First-principles data

With GGA-PBEsol, we obtain for ZrHfO4 (#115) (-0.75% (001) biaxial strain) a mean atomic volume of 11 Å³/atom. Calculations on AlGaNAs (#25) (+0.75% axial strain in the [100] direction) with GGA-PBE yield a mean atomic volume of 17 Å³/atom. Calculations on Ta4VC5 (I4/mmm) (+3% uniaxial strain along [100]) with PET-OMAD-S (machine-learned potential) yield a mean atomic volume of 11 Å³/atom. With GGA-PBEsol, we obtain for CsLiCu2I6 (I-4m2) (at 1.5 GPa) a mean atomic volume of 32 Å³/atom. With PBE+U, we obtain for KCrW2O8 (C2/m) a mean atomic volume of 18 Å³/atom. Calculations on PbFe2O4 (Ama2) with MACE-MPA-0 (machine-learned potential) (remark: not the ground state) yield a mean atomic volume of 17 Å³/atom. Calculations on NaKI2 (#166) (-1.5% (0001) biaxial strain) with GGA-PBEsol yield a mean atomic volume of 37 Å³/atom. With MACE-MPA-0+D3(BJ) (machine-learned potential), we obtain for Bi4S3Te3 (#160) a mean atomic volume of 30 Å³/atom. With PET-MAD-S 1.6 (machine-learned potential), we obtain for CdAgMg2 (#225) (under 8 GPa) a mean atomic volume of 17 Å³/atom. With PET-OMAD-S (machine-learned potential), we obtain for Ba3BPO7 (P63mc) (+1.5% uniaxial strain along [0001]) a mean atomic volume of 16 Å³/atom. Calculations on ZnMg3O4 (#12) (C2/m chemical order, 46% hetero-pairs) with rigid-ion Morse (force field) yield a mean atomic volume of 9 Å³/atom. Calculations on Cd3S2Te (#156) with CHGNet 0.3.0 (machine-learned potential) yield a mean atomic volume of 29 Å³/atom. Calculations on Si4CSn3 (Pm) (+1.6% uniaxial strain along [100]) with GGA-PBEsol yield a mean atomic volume of 22 Å³/atom. With Stillinger-Weber (force field), we obtain for hexagonal CdTe a mean atomic volume of 34 Å³/atom. As measured, CdTe (F-43m) has a volume of 34.01 Å³/atom (diffraction). With PET-OMAD-S (machine-learned potential), we obtain for TaHf7Si8 (Pmmm) a mean atomic volume of 17 Å³/atom. Calculations on delafossite InCuO2 (#166) with GGA-PBE yield a mean atomic volume of 14 Å³/atom. In experiments on it, the volume is 13.60 Å³/atom (diffraction). Calculations on Pt2BaS3 (#92) with GGA-PBE yield a mean atomic volume of 24 Å³/atom. Experimentally, it has a volume of 23.55 Å³/atom (diffraction). Calculations on HfNiGe2 (Pmn21) (+2.4% uniaxial strain along [001]) with GGA-PBEsol yield a mean atomic volume of 16 Å³/atom. Calculations on Ge2Sn (#156) with PET-MAD-S 1.6 (machine-learned potential) yield a mean atomic volume of 27 Å³/atom. Calculations on NbP (I41md) (+1.5% biaxial strain in the (001) plane) with GGA-PBE yield a mean atomic volume of 16 Å³/atom. Calculations on NiCuCoRh (#5) with SevenNet-0 (machine-learned potential) yield a mean atomic volume of 12 Å³/atom. With LDA, we obtain for Ge2SbGaS5 (#156) a mean atomic volume of 19 Å³/atom. With PET-OMat-S (machine-learned potential), we obtain for MnSrSb2 (#119) (under 8 GPa) a mean atomic volume of 23 Å³/atom. Calculations on NbPBr (#187) with LDA yield a mean atomic volume of 19 Å³/atom. With GGA-PBE, we obtain for Ca2SrF6 (#164) (-2.4% (0001) biaxial strain) a mean atomic volume of 15 Å³/atom. Calculations on L10 CuAu (under 4.5 GPa) with EAM (force field) (remark: doubtful: it relaxed to a cell whose proportions differ from the given one's by over 8%) yield a mean atomic volume of 14 Å³/atom. Measurements on CuAu (P4/mmm) at ambient pressure find a volume of 14.39 Å³/atom (diffraction). With GGA-PBEsol, we obtain for MnNaSb (#129) (-1% axial strain in the [110] direction) a mean atomic volume of 23 Å³/atom. Calculations on MgNaF3 (#221) with SevenNet-l3i5 (machine-learned potential) yield a mean atomic volume of 12 Å³/atom. In the lab, MgNaF3 (Pnma) shows a volume of 11.17 Å³/atom (125 K, diffraction). Calculations on TaVSi4 (P2) with PET-MAD-S 1.6 (machine-learned potential) yield a mean atomic volume of 13 Å³/atom. Calculations on AlN (#216) with SCAN yield a mean atomic volume of 10 Å³/atom. Experimentally, AlN (P63mc) has a volume of 10.43 Å³/atom (diffraction). With GGA-PBEsol, we obtain for TiSi4C5 (#156) a mean atomic volume of 11 Å³/atom. With GGA-PBEsol, we obtain for NbTa2VO8 (#6) a mean atomic volume of 11 Å³/atom.